Q: What does DFT (PBE) give for orthorhombic AuIn (Cmmm, No. 65) (at 1.5 GPa)?
A: The lattice parameter a is 5.323 Å, the lattice constant b is 5.326 Å, the unit cell dimension c is 2.945 Å, the mass density is 12.40 g/cm^3, the average nearest-neighbour interatomic distance is 2.945 Å and the shortest bond length from Au to its first coordination sphere is 2.945 Å.

Q: What does DFT (PBE) give for Sm3Co2Si3 (Cmcm)?
A: The lattice parameter a is 4.126 Å, the lattice constant b is 10.77 Å and the unit cell dimension c is 13.88 Å.

Q: What does DFT (PBE) give for orthorhombic GeO6Si2 (C222, No. 21) ((001)-plane biaxial strain: +3%)?
A: The lattice parameter a is 5.322 Å, the lattice constant b is 9.376 Å, the unit cell dimension c is 5.481 Å, the mass density is 2.730 g/cm^3, the average nearest-neighbour interatomic distance is 1.646 Å and the shortest bond length from Si to its first coordination sphere is 1.631 Å.

Task: estimate the r2SCAN meta-GGA result for trigonal Cd2HgS4Zn (P3m1, No. 156) ((0001)-plane biaxial strain: -1.6%).
Answer: lattice parameter a 4.003 Å, unit cell dimension c 13.63 Å, mass density 5.434 g/cm^3, average nearest-neighbour interatomic distance 2.457 Å, shortest bond length from Cd to its first coordination sphere 2.514 Å and d_max from Cd to its first coordination shell 2.522 Å

Task: estimate the r2SCAN meta-GGA result for MoV2NbC4 (Pmm2) (at 5 GPa).
Answer: lattice parameter a 2.896 Å, lattice constant b 5.505 Å, unit cell dimension c 5.003 Å, mass density 7.054 g/cm^3, average nearest-neighbour interatomic distance 2.124 Å and V-site bond length averaged over the 6 nearest neighbours 2.136 Å

Q: What does DFT (PBE) give for monoclinic Cr2NaS4 (P2/m, No. 10)?
A: The lattice parameter a is 5.886 Å, the lattice constant b is 3.460 Å, the unit cell dimension c is 6.889 Å, the mass density is 3.021 g/cm^3, the average nearest-neighbour interatomic distance is 2.453 Å and the angle between the a and c axes of the conventional cell is 90.49 °.

Task: estimate the DFT (PBE) result for orthorhombic CrO4Ta (Cmmm, No. 65) ((001)-plane biaxial strain: -1%).
Answer: lattice parameter a 6.454 Å, lattice constant b 6.574 Å, unit cell dimension c 3.094 Å, mass density 7.513 g/cm^3, average nearest-neighbour interatomic distance 1.985 Å and shortest bond length from Ta to its first coordination sphere 1.972 Å

Q: What does DFT (PBEsol) give for rhombohedral MgNiO6Ti2 (R3, No. 146)?
A: The lattice parameter a is 5.019 Å, the unit cell dimension c is 13.75 Å, the mass density is 4.563 g/cm^3, the average nearest-neighbour interatomic distance is 1.900 Å, the shortest bond length from Ti to its first coordination sphere is 1.866 Å and the d_max from Ti to its first coordination shell is 2.098 Å.

Q: What does DFT-LDA give for tetragonal O2Ru (P42/mnm, No. 136)?
A: The lattice parameter a is 4.426 Å, the unit cell dimension c is 3.074 Å, the mass density is 7.339 g/cm^3 and the average nearest-neighbour interatomic distance is 1.918 Å.
Experimentally, O2Ru (P42/mnm) has a = 4.51, c = 3.11 Å (tetragonal) and a density of 7.05 g/cm³.

Q: What does DFT (PBE) give for wurtzite CSi (at 10 GPa)?
A: The lattice parameter a is 3.048 Å, the unit cell dimension c is 5.000 Å, the mass density is 3.310 g/cm^3, the average nearest-neighbour interatomic distance is 1.866 Å, the shortest bond length from Si to its first coordination sphere is 1.866 Å and the d_max from Si to its first coordination shell is 1.879 Å.
In experiments on CSi (2H (wurtzite), P63mc) at ambient pressure, a = 3.08, c = 5.05 Å. In experiments on CSi (2H wurtzite, P63mc) at ambient pressure, the density is 3.2 g/cm³ (single crystal, X-ray density, X-ray diffraction).

Task: estimate the r2SCAN+D3(BJ) result for TaMo3S7Te (Cm) (-0.5% biaxial strain in the (100) plane).
Answer: lattice parameter a 25.74 Å, lattice constant b 3.242 Å, unit cell dimension c 5.604 Å, mass density 5.973 g/cm^3, average nearest-neighbour interatomic distance 2.433 Å and shortest bond length from S to its first coordination sphere 2.391 Å

Q: What does PBE+D3(BJ) give for orthorhombic Ag5F3I2 (Immm, No. 71) (at 3 GPa)?
A: The lattice parameter a is 3.949 Å, the lattice constant b is 5.309 Å, the unit cell dimension c is 17.53 Å, the mass density is 7.682 g/cm^3, the average nearest-neighbour interatomic distance is 2.488 Å and the shortest bond length from F to its first coordination sphere is 2.338 Å.

Task: estimate the DFT (PBE) result for orthorhombic MoO6W (Cmm2, No. 35) (at 9 GPa).
Answer: lattice parameter a 10.62 Å, lattice constant b 10.65 Å, unit cell dimension c 3.850 Å, mass density 5.732 g/cm^3, average nearest-neighbour interatomic distance 1.779 Å and shortest bond length from Mo to its first coordination sphere 1.733 Å

Task: estimate the r2SCAN meta-GGA result for a nanosheet of S3SeZr2.
Answer: lattice parameter a 3.611 Å, lattice constant b 6.248 Å, average nearest-neighbour interatomic distance 2.565 Å, distance between the outermost atomic planes 3.237 Å, shortest bond length from Se to its first coordination sphere 2.670 Å and d_max from Se to its first coordination shell 2.750 Å

Q: What does DFT (PBEsol) give for GeSi5 (P3m1)?
A: The lattice parameter a is 3.875 Å, the unit cell dimension c is 9.481 Å, the mass density is 2.869 g/cm^3, the average nearest-neighbour interatomic distance is 2.361 Å, the shortest bond length from Ge to its first coordination sphere is 2.385 Å and the d_max from Ge to its first coordination shell is 2.407 Å.

Task: estimate the DFT (PBEsol) result for monoclinic MoTaW2 (P2/m, No. 10).
Answer: lattice parameter a 2.757 Å, lattice constant b 4.487 Å, unit cell dimension c 5.247 Å, mass density 16.76 g/cm^3, average nearest-neighbour interatomic distance 2.736 Å and angle between the a and c axes of the conventional cell 100.3 °

Q: What does DFT (PBEsol) give for MoSi2-type AlAu2 (at 12 GPa)?
A: The lattice parameter a is 3.243 Å, the unit cell dimension c is 8.613 Å, the mass density is 15.43 g/cm^3, the average nearest-neighbour interatomic distance is 2.661 Å, the shortest bond length from Al to its first coordination sphere is 2.661 Å and the d_max from Al to its first coordination shell is 3.243 Å.

Task: estimate the PBE+D3(BJ) result for Mo3WSe8 (Pmm2) (-0.75% biaxial strain in the (010) plane).
Answer: lattice parameter a 3.252 Å, lattice constant b 12.76 Å, unit cell dimension c 5.632 Å, mass density 7.838 g/cm^3, average nearest-neighbour interatomic distance 2.523 Å and shortest bond length from Se to its first coordination sphere 2.521 Å

Q: What does r2SCAN meta-GGA give for cubic Cs2F6Pb (Fm-3m, No. 225) (at 1 GPa)?
A: The lattice parameter a is 9.048 Å, the mass density is 5.263 g/cm^3, the average nearest-neighbour interatomic distance is 2.329 Å, the shortest bond length from Pb to its first coordination sphere is 2.079 Å, the d_max from Pb to its first coordination shell is 2.079 Å and the ΔV/V0 is -5.436 %.

Task: estimate the PBE+D3(BJ) result for In2SeS (Pm) (Pm order with 50% unlike pairs).
Answer: lattice parameter a 6.851 Å, lattice constant b 3.959 Å, unit cell dimension c 16.53 Å, mass density 5.093 g/cm^3, average nearest-neighbour interatomic distance 2.583 Å and angle between the a and c axes of the conventional cell 97.66 °

Q: What does DFT (PBE) give for cubic AsHo (Fm-3m, No. 225)?
A: The lattice parameter a is 5.830 Å, the mass density is 8.040 g/cm^3 and the average nearest-neighbour interatomic distance is 2.915 Å.
In experiments on it, a = 5.771 Å (diffraction).

Q: What does DFT (PBE) give for rhombohedral AlO3Y (R-3c, No. 167)?
A: The lattice parameter a is 5.305 Å, the unit cell dimension c is 12.75 Å, the mass density is 5.254 g/cm^3 and the average nearest-neighbour interatomic distance is 1.975 Å.
As measured, AlO3Y (Pnma) has a density of 5.37 g/cm³ (298 K, Ce-activated).

Task: estimate the r2SCAN meta-GGA result for monoclinic Na2O4SiZn (Pc, No. 7) ((001)-plane biaxial strain: -1.2%).
Answer: lattice parameter a 5.167 Å, lattice constant b 5.381 Å, unit cell dimension c 8.770 Å, mass density 3.425 g/cm^3, average nearest-neighbour interatomic distance 1.833 Å and shortest bond length from Si to its first coordination sphere 1.636 Å
When Na2O4SiZn (Pc) is measured, a = 5.24 Å (diffraction, on the paper's own axes). When unstrained Na2O4SiZn (Pc) is measured, the density is 3.4 g/cm³ (single crystal).

Q: What does DFT (PBEsol) give for trigonal AlInSb2 (P3m1, No. 156) ((0001)-plane biaxial strain: +0.5%)?
A: The lattice parameter a is 4.492 Å, the unit cell dimension c is 7.345 Å, the mass density is 4.985 g/cm^3, the average nearest-neighbour interatomic distance is 2.715 Å, the shortest bond length from Sb to its first coordination sphere is 2.677 Å and the d_max from Sb to its first coordination shell is 2.825 Å.

Task: estimate the DFT (PBE) result for monoclinic Al3Cu4PtRu4 (Cm, No. 8) ((001)-plane biaxial strain: -2%).
Answer: lattice parameter a 8.026 Å, lattice constant b 4.678 Å, unit cell dimension c 8.666 Å, mass density 9.723 g/cm^3, average nearest-neighbour interatomic distance 2.410 Å and shortest bond length from Pt to its first coordination sphere 2.398 Å

Q: What does DFT (PBEsol) give for Cs2Pb2Br3I3 (Pmmm) (at 0.5 GPa)?
A: The lattice parameter a is 5.801 Å, the lattice constant b is 6.029 Å, the unit cell dimension c is 12.46 Å, the mass density is 4.956 g/cm^3, the average nearest-neighbour interatomic distance is 3.217 Å and the shortest bond length from Cs to its first coordination sphere is 4.165 Å.

Task: estimate the DFT (PBE) result for trigonal MgO2Zn (P3m1, No. 156) ((0001)-plane biaxial strain: -0.8%).
Answer: lattice parameter a 3.269 Å, unit cell dimension c 15.77 Å, mass density 4.153 g/cm^3, average nearest-neighbour interatomic distance 1.988 Å, shortest bond length from Zn to its first coordination sphere 1.992 Å and d_max from Zn to its first coordination shell 2.013 Å

Task: estimate the DFT (PBE) result for CuPt-ordered InGaAs2 (R3m).
Answer: lattice parameter a 4.223 Å, unit cell dimension c 20.74 Å, mass density 5.200 g/cm^3, average nearest-neighbour interatomic distance 2.539 Å, shortest bond length from In to its first coordination sphere 2.627 Å and d_max from In to its first coordination shell 2.676 Å

Q: What does r2SCAN meta-GGA give for PtCu4 (R-3m)?
A: The lattice parameter a is 2.636 Å, the unit cell dimension c is 31.25 Å, the mass density is 11.91 g/cm^3, the average nearest-neighbour interatomic distance is 2.535 Å, the shortest bond length from Cu to its first coordination sphere is 2.509 Å and the d_max from Cu to its first coordination shell is 2.678 Å.

Task: estimate the r2SCAN+rVV10 result for rhombohedral BiGeSbTe4 (R-3m, No. 166) (at 4 GPa).
Answer: lattice parameter a 4.200 Å, unit cell dimension c 80.09 Å, mass density 7.442 g/cm^3, average nearest-neighbour interatomic distance 2.955 Å, shortest bond length from Te to its first coordination sphere 2.917 Å and d_max from Te to its first coordination shell 3.190 Å

Q: What does DFT (PBEsol) give for orthorhombic AgO5SeV (Pbcm, No. 57) ((100)-plane biaxial strain: -1.5%)?
A: The lattice parameter a is 4.072 Å, the lattice constant b is 20.06 Å, the unit cell dimension c is 5.177 Å, the mass density is 4.992 g/cm^3, the average nearest-neighbour interatomic distance is 1.773 Å and the shortest bond length from V to its first coordination sphere is 1.616 Å.

Q: What does r2SCAN+D3(BJ) give for monoclinic Bi3SbTe6 (Pm, No. 6) (-1.2% strain applied along the [100] axis)?
A: The lattice parameter a is 7.474 Å, the lattice constant b is 4.377 Å, the unit cell dimension c is 10.77 Å, the mass density is 7.322 g/cm^3, the average nearest-neighbour interatomic distance is 3.054 Å and the shortest bond length from Sb to its first coordination sphere is 2.951 Å.